{"formula": "ScAuIn", "sg": "P-62m", "case": "(10-10) facet, 4.4 Å film", "xc": "HSE06", "calculated band gap [eV]": 0.0}
{"formula": "InTe", "sg": "R-3m", "case": "2D form, 3 layers", "xc": "HSEsol", "calculated band gap [eV]": 1.3, "measured": "InTe (P63/mmc): band gap 2.1 eV (film, 1 layer, scanning tunnelling spectroscopy)"}